At the PBE level, Li12Cu5Al3 (P4/mmm) (no spin) shows an average volume per atom of 16.3 Å³ per atom.
According to PBE, RbAu (Pm-3n) has an average volume per atom of 76.5 Å³ per atom. Experiment gives RbAu (Pm-3m) a volume of 34.41 Å³/atom (293 K, diffraction).
At the r2SCAN level, Cs<sub>2</sub>GeSe<sub>4</sub> (C2/m) shows an average volume per atom of 37.3 Å³ per atom.
At the r2SCAN level, weissbergite (TlSbS2) (P-1) shows an average volume per atom of 27.9 Å³ per atom. In experiments on it, the volume is 26.66 Å³/atom (diffraction).
At the r2SCAN level, Fe<sub>4</sub>As (R-3m) shows an average volume per atom of 12.2 Å³ per atom.
At the r²SCAN+rVV10 level, K2CuPdCl6 (P21) shows an average volume per atom of 24.3 Å³ per atom.
At the r2SCAN level, Sr<sub>2</sub>HfReO<sub>6</sub> (P-62c) shows an average volume per atom of 13.3 Å³ per atom.
At the r2SCAN level, TaB (Cmcm) shows an average volume per atom of 11.2 Å³ per atom. As measured, it has a volume of 11.21 Å³/atom (diffraction).
At the r2SCAN level, LiRuB (P4/nmm) (no spin) shows an average volume per atom of 12.8 Å³ per atom.
According to HSE06+D3, Bi<sub>2</sub>ZnTiO<sub>6</sub> (P4mm) has an average volume per atom of 13.2 Å³ per atom.
At the r²SCAN+U level, LuFe<sub>2</sub>O<sub>4</sub> (R-3m) shows an average volume per atom of 12.3 Å³ per atom. When LuFe2O4 (R-3m) is measured, the volume is 12.34 Å³/atom (diffraction).
According to r²SCAN+rVV10, ordered Hf<sub>1.5</sub>Zr<sub>1.5</sub>N<sub>4</sub> (R-3m) has an average volume per atom of 13.3 Å³ per atom.
At the r²SCAN+U+rVV10 level, NiInCl<sub>3</sub> (P4/mbm) shows an average volume per atom of 22.1 Å³ per atom.
At the r²SCAN+rVV10 level, LiSr2AuP2 (P-6m2) shows an average volume per atom of 22.6 Å³ per atom.
At the r2SCAN level, CoNi2B3 (Cmcm) shows an average volume per atom of 7.8 Å³ per atom.
According to r2SCAN, ScPt<sub>2</sub>Cu (Fm-3m) has an average volume per atom of 15.4 Å³ per atom.